How well do first-principles methods describe 1T-GeI2?

### Formation energy
| source | value | notes |
|---|---|---|
| optB86b-vdW | -0.343 eV/atom | calculated |
| PBE0 | -0.333 eV/atom | calculated |
| r2SCANh | -0.31 eV/atom | calculated |
| r²SCAN | -0.31 eV/atom | calculated |
| HSE | -0.333 eV/atom | calculated |
| GGA-PBEsol | -0.335 eV/atom | calculated |
| OFR2 | -0.295 eV/atom | calculated |
| GGA-PBE | -0.348 eV/atom | calculated |
| DFT-LDA | -0.321 eV/atom | calculated |
| vdW-DF-cx | -0.335 eV/atom | calculated |
| r2SCAN+D4 | -0.306 eV/atom | calculated |
| r2SCAN+rVV10 | -0.309 eV/atom | calculated |
| vdW-DF3-opt2 | -0.343 eV/atom | calculated |
| r2SCAN+rVV10, corrected for spin-orbit coupling | -0.295 eV/atom | calculated |
| experiment | -92 kJ/mol, or -0.318 eV/atom | formation enthalpy, 298 K |
| experiment | -77.83 kJ/mol, or -0.2689 eV/atom | formation enthalpy, powder, 298 K, solution calorimetry |
| experiment | -88.002 kJ/mol, or -0.30403 eV/atom | formation enthalpy, 298 K |

### Band gap
| source | value | notes |
|---|---|---|
| GGA-PBE | 1.94 eV | calculated |
| r2SCAN+U+rVV10 | 2.19 eV | calculated |
| PBEsol with ACBN0's U's, on the r2SCAN+rVV10 structure | 2.56 eV | calculated |
| rSCAN | 2.20 eV | calculated |
| r²SCAN | 2.26 eV | calculated |
| GGA-PBEsol | 1.83 eV | calculated |
| PBE0 | 3.31 eV | calculated |
| G0W0 from r2SCAN, on the r2SCAN+rVV10 structure | 2.86 eV | calculated |
| DFT-LDA | 1.80 eV | calculated |
| PBE0@PBE | 3.28 eV | calculated |
| r2SCANh, on the r2SCAN+rVV10 structure | 2.68 eV | calculated |
| TASK, on the r2SCAN+rVV10 structure | 2.78 eV | calculated |
| GLLB-SC | 3.06 eV | calculated |
| HSE | 2.59 eV | calculated |
| experiment | 2.59 eV | optical measurement |

### Cohesive energy
| source | value | notes |
|---|---|---|
| r²SCAN | 2.44 eV/atom | calculated |
| r2SCAN+rVV10 | 2.63 eV/atom | calculated |
| AFQMC | 2.573 eV/atom | calculated |
| experiment | 2.31 eV per atom | heats of formation |

### Lattice constant c
| source | value | notes |
|---|---|---|
| r2SCAN+D3 | 6.937 Å | calculated |
| LAK | 7.063 Å | calculated |
| optB86b-vdW | 6.878 Å | calculated |
| GGA-PBEsol | 6.908 Å | calculated |
| vdW-DF-cx | 6.841 Å | calculated |
| optB88-vdW | 6.916 Å | calculated |
| PBE0 | 7.567 Å | calculated |
| r²SCAN | 7.169 Å | calculated |
| HSE | 7.538 Å | calculated |
| BEEF-vdW | 7.399 Å | calculated |
| GGA-PBE | 7.757 Å | calculated |
| r2SCAN+D4 | 6.979 Å | calculated |
| DFT-LDA | 6.647 Å | calculated |
| vdW-DF3-opt2 | 6.829 Å | calculated |
| experiment | 6.833 Å | CdI2 type |
| experiment | 6.8 Å | CdI2 type (C6) |
| experiment | 6.837 Å | CdI2 type |

### Lattice constant a
| source | value | notes |
|---|---|---|
| DFT-LDA | 4.146 Å | calculated |
| HSE | 4.275 Å | calculated |
| vdW-DF3-opt2 | 4.228 Å | calculated |
| PBE0 | 4.277 Å | calculated |
| r²SCAN | 4.269 Å | calculated |
| r2SCAN+D3 | 4.233 Å | calculated |
| optB86b-vdW | 4.23 Å | calculated |
| r2SCAN-L | 4.277 Å | calculated |
| r2SCAN+rVV10 | 4.224 Å | calculated |
| HSEsol | 4.205 Å | calculated |
| GGA-PBEsol | 4.195 Å | calculated |
| PBE+D3 | 4.215 Å | calculated |
| GGA-PBE | 4.303 Å | calculated |
| HSE06+D3 | 4.175 Å | calculated |
| experiment | 4.249 Å | hexagonal, single crystal |
| experiment | 4.245 Å | CdI2 type |
| experiment | 4.251 Å | X-ray powder diffraction |